Calculated properties

* Pb2TiNbO6 in P4/mmm, neutral O interstitial, 30-atom cell: GGA-PBE (remark: doubtful: the average over energy may be far from the value at the Fermi level itself, and can even change the other way) density of states N(E) averaged over approximately E$_{F}$ ± 0.4 eV 0.117 states/eV per atom
* ordered BiSbS$_{1.5}$Te$_{1.5}$ in Cm, no. 8, Sn$_{\mathrm{Bi}}$ (next to 6 S), 1 in 6: PBE+D3(BJ) energy of substitution 0.19 eV
* hexagonal close-packed Al, N$_{\mathrm{i}}^{0}$, 36-atom cell, from the pure elements: PBE+D3(BJ) (remark: doubtful: it includes the strain energy of another functional's geometry) E$_{f}$ -1.20 eV
* (111) face-centered cubic Ir surface, 8.9 Å film: BLYP WF 5.19 eV; vs measured: work function 5.76 eV (fcc, (111) face, listed as experimental)
* Ru2GaBi in P21: GGA-PBEsol a-axis lattice constant 5.066 Å, b 5.117 Å, lattice constant c 5.070 Å, mass density 12.15 g/cc, mean distance to the closest neighbouring atom 2.573 Å, β (conventional cell) 91.35 degrees
* MoGe2 in Pnma, (001) surface, 12.8 Å film: GGA-PBE (remark: doubtful: it includes the strain energy of another functional's geometry) surface energy σ 2.19 J m⁻²
* ordered Hf$_{0.5}$Ti$_{0.5}$TaSi$_{4}$ in Pm, no. 6, Ta$_{\mathrm{Si}}^{0}$ (site 3 of 8), 24-atom cell, from the pure elements: r²SCAN E$_{f}$ 1.49 eV
* (110) ScLi surface in P4/mmm, no. 123, 12.5 Å film: AM05 surface energy σ 1.00 J m⁻²
* (100) Fe$_{4}$Cr$_{3}$ surface in C2/m, no. 12, 12.4 Å film: GGA-PBEsol (remark: doubtful) WF 3.81 eV
* ordered Ge$_{0.5}$Si$_{0.5}$O$_{2}$ in Cmmm, no. 65: PBE+D3 theoretical band gap 2.96 eV
* AlGaInAsSb$_{2}$ in Cm, no. 8: MACE-MPA-0 (machine-learned potential) bulk elastic modulus 50 GPa
* (110) ordered PbTe$_{0.5}$S$_{0.5}$ surface in P4/mmm, no. 123, 12.6 Å film: r²SCAN ionization potential (IP) 4.53 eV
* (100) Ga$_{3}$P$_{2}$As surface in I-4m2, no. 119, 5.8 Å film: SevenNet-l3i5 (machine-learned potential) surface energy σ 0.69 J m⁻²
* AlN in F-43m, (110) surface, 10.8 Å film: HSE06@PBE ionization potential (IP) 6.54 eV; vs measured: AlN (P63mc): ionisation energy 9.5 eV (air-exposed epitaxial film, unchanged after sputter and anneal, synchrotron ARUPS)
* (11-20) ordered Mg$_{0.5}$Cd$_{0.5}$Te surface in R3m, no. 160, 13.9 Å film: PBE0@PBE theoretical minimum direct band gap 3.030 eV
* ScZrGa2Ge2 in Amm2: PET-OMAD-S (machine-learned potential) formation enthalpy -0.64 eV/atom